DFT results

Ga3SbPAs (space group P3m1), on the lattice of In3SbPAs | PBE | average nearest-neighbor distance ⟨dNN⟩ 2.641 Å | average distance from the Ga site to its 4 nearest neighbors 2.715 Å
löllingite (iron diarsenide) | PBE | average volume per atom 15.3 Å³/atom [expt.: volume = 15.24 Å³/atom (diffraction)]
orthorhombic ordered Ba0.5Sr0.5ZrO3 (space group Amm2) | PBE | average electron effective mass 0.53 m_0
hcp Ir (space group P63/mmc), -2% biaxial strain in the (0001) plane | r2SCAN (remark: without LO-TO splitting) | maximum zone-center phonon frequency (no LO-TO splitting) 194 cm-1
tetragonal ordered Ge0.25Si0.75 (space group P-4m2) | r2SCAN | average volume per atom 20.8 Å³/atom
wurtzite AlN (space group P63mc), -0.5% biaxial strain in the (10-10) plane | PW91 | directional harmonic mean hole mass ⟨1/mh*⟩⁻¹ 0.663 m_0 | ΔE vs. the undeformed cell 0.692 meV/atom | average in-plane stress (σxx + σyy)/2 (tensile > 0) -2.001 GPa
Cs2FBr (space group P4/mmm) | PET-MAD-S 1.6 (machine-learned potential) | lowest zone-centre optic mode frequency (negative when imaginary) -72.05 cm-1
trigonal titanium dioxide (space group P3221) | PBEsol+U | theoretical energy gap 3.72 eV [expt.: TiO2 (tetragonal): band gap = 3.1 eV]
cubic TlBi (space group Pm-3m) | revTPSS | average volume per atom 29.6 Å³/atom
cubic VNiSi (space group F-43m), under biaxial strain of +4.5% in the (111) plane | PBE | electronic DOS in a window of about ±0.2 eV centered on the Fermi energy 1.303 states/eV per atom | mean Fermi velocity ⟨vF⟩ 1.320 10⁵ m/s | spin polarization near the Fermi level 85.38 % | largest local spin magnetic moment μ_spin 0.846 μB
hexagonal MgFBr (space group P63/mmc), uniaxial ε_[1-100] = +2.4%, ε⊥ = 0 | r2SCAN | average nearest-neighbor distance ⟨dNN⟩ 2.138 Å | minimum distance from Mg to its nearest neighbors 1.862 Å | longest Mg–X distance (X = first-shell neighbor) 1.862 Å
tetragonal Al2Au (space group I4/mcm) | MACE-MPA-0 (machine-learned potential) | average volume per atom 17.7 Å³/atom [expt.: Al2Au (Fm-3m): volume = 18.00 Å³/atom (diffraction)]
Sc5BN6 (space group P3m1) | SevenNet-0 (machine-learned potential) (remark: without LO-TO splitting) | maximum zone-center phonon frequency (no LO-TO splitting) 1198 cm-1
BiOBr (space group Pnma), +2.25% biaxial strain in the (001) plane | PBEsol | average electron effective mass 0.61 m_0
ZrTiSnTe6, sheet | PBEsol | theoretical energy gap 0.00 eV
21R-silicon carbide | non-SCC DFTB (tight binding) | average volume per atom 10.5 Å³/atom [expt.: SiC (P3m1): volume = 10.34 Å³/atom (diffraction)]
tetragonal Be12Zr (space group I4/mmm) | PBEsol | electronic DOS in a window of about ±0.4 eV centered on the Fermi energy 0.188 states/eV per atom
triclinic Hg2MgZn3Se6 (space group P1), P1 site ordering, fraction of unlike pairs = 43% | HSE06@PBE | theoretical energy gap 1.49 eV
orthorhombic W2TiMoSe8 (space group Pmm2), at 1 gigapascals | GFN1-xTB (tight binding) | average volume per atom 18.6 Å³/atom
In3GaO6 (space group R32) | PET-OMat-S (machine-learned potential) | average volume per atom 12.4 Å³/atom
ThMn12-type TbTiFe11 (space group Imm2) | PBE (remark: 4f levels left out) | theoretical band gap on the k-point mesh, which may exceed the true gap (0 if below 0.1 eV) 0.00 eV
Y3Ni13B2 (space group P6/mmm) | PBE | lattice parameter a 4.939 Å | cell length c 10.88 Å [expt.: a = 4.959, c = 10.919 Å (233 K, neutron powder diffraction)]
orthorhombic Cs2TiPAs (space group Immm) | SevenNet-l3i5 (machine-learned potential) | formation energy from the elements -0.38 eV atom⁻¹
TaNb3P4 (space group C2), -1.5% biaxial strain in the (001) plane | PBEsol | lattice parameter a 4.623 Å | lattice constant b 11.11 Å | cell length c 4.724 Å | volumetric mass density 7.987 g/cm3 | average nearest-neighbor distance ⟨dNN⟩ 2.484 Å | minimum distance from Nb to its nearest neighbors 2.484 Å